r2SCAN+D3(BJ) predicts that Au2CuGe3 (P-3m1) (+1.5% (0001) biaxial strain) has a volume of 18.1 Å³/atom. Experiment gives WS2 (P63/mmc) a smallest direct gap of 1.97 eV (roughly, as the A exciton's energy, at an unstated temperature, by spectroscopic ellipsometry, on exfoliated multilayer flakes). HSE gives tungsten(IV) sulfide (WS2) (P63/mmc) a calculated smallest direct gap of 2.328 eV. MACE-MPA-0 (machine-learned potential) gives ordered AlP0.75As0.25 (Cm) (remark: without LO-TO splitting) a top optical phonon of 412 cm-1. GGA-PBEsol gives Al2InGaO6 (R3) a mean electron mass of 0.29 m_e. HSE06@PBE gives ZrSSe (R3m) a calculated smallest direct gap of 1.014 eV. As measured, BaSnP2O8 (C2/m) has a = 8.214, b = 5.246, c = 7.894 Å (single crystal, single-crystal X-ray diffraction, on the paper's own axes). As measured, unstrained BaSnP2O8 (C2/m) has a density of 4.369 g/cm³ (single crystal, 298 K, X-ray density, single-crystal X-ray diffraction). GGA-PBEsol gives yavapaiite-type BaSnP2O8 (+1.6% axial strain in the [001] direction) a lattice constant a of 8.187 Å, a lattice constant b of 5.239 Å, a lattice constant c of 8.003 Å, a density of 4.328 g/cm³, a mean distance to the nearest neighbour of 1.683 Å and a shortest distance from Sn to its first shell of neighbours of 2.009 Å. LAK gives a sheet of CuTe2Cl an ionization energy of 5.10 eV. GGA-PBEsol gives an isolated sheet of Ga2Se2Te (remark: doubtful) a work function of 5.39 eV. GGA-PBEsol gives PtNi3Ti2Si2 (Pm) a calculated band gap of 0.00 eV. GGA-PBEsol gives Ga3P2As (C222) a volume of 21.4 Å³/atom. GGA-PBEsol predicts that Mg6S4TeSe (P3) (-2.4% (0001) biaxial strain) has a calculated smallest direct gap of 2.522 eV. PET-OMat-S (machine-learned potential) gives PbTiCSn (P3m1) an energy of formation of 0.47 eV/atom.